Q: What does RPBE give for KH (space group Fm-3m)?
A: The theoretical smallest direct gap is 3.412 eV.

Task: estimate the PBEsol result for Mn2SSe (space group P3m1, #156) (+0.8% (10-10) biaxial strain) (remark: not the ground state).
Answer: volume 23 Å³ per atom

Q: What does PBEsol give for IrSi (space group P213, #198) (lattice fixed to that of NiSi) (remark: doubtful)?
A: The density of states within about 0.2 eV of the Fermi level is 0.064 states/eV per atom.

Q: What does PBE give for VMoC2 (space group P4/mmm)?
A: The bulk modulus is 319 GPa.

Q: What does AM05 give for Al3InN4 (space group I4/mmm, #139) (under uniaxial strain of +2.4% in the [001] direction)?
A: The electron effective mass is 0.33 electron masses.

Task: estimate the PBE result for rutile MgF2 (-1% (001) biaxial strain) (remark: without LO-TO splitting).
Answer: highest zone-center phonon 507 cm⁻¹
Experiment gives unstrained MgF2 (rutile, P42/mnm) a highest zone-centre phonon of 511.2 cm⁻¹ (single crystal, 300 K, Raman spectroscopy).

Task: estimate the PBE+D3(BJ) result for 1T''-NbTe2 (under 1.5 GPa pressure).
Answer: volume 24 Å³ per atom
Experiment gives NbTe2 (C2/m) at ambient pressure a volume of 26.20 Å³/atom (diffraction).

Q: What does PBE0 give for LiAlS2 (space group P3m1, #156)?
A: The theoretical smallest direct gap is 3.256 eV.

Task: estimate the SevenNet-l3i5 (machine-learned potential) result for NaCu3O2 (space group R-3m, #166).
Answer: volume 15 Å³ per atom

Task: estimate the MACE-MPA-0 (machine-learned potential) result for Ba2PdWO6 (space group Fm-3m, #225).
Answer: elastic constant C11 96.45 GPa, elastic constant C12 134.3 GPa and elastic constant C44 43.78 GPa

Task: estimate the MACE-MPA-0 (machine-learned potential) result for MgSnSe2 (space group P4/mmm, #123).
Answer: elastic constant C44 16.26 GPa, Poisson's ratio (Hill average) 0.312, longitudinal speed of sound in a polycrystal 3.975 km/s, transverse speed of sound in a polycrystal 2.080 km/s and elastic Debye temperature 237.8 K

Q: What does PET-OMat-S+D3(BJ) (machine-learned potential) give for In5PAs4 (space group I-4m2, #119)?
A: The volume is 28 Å³ per atom.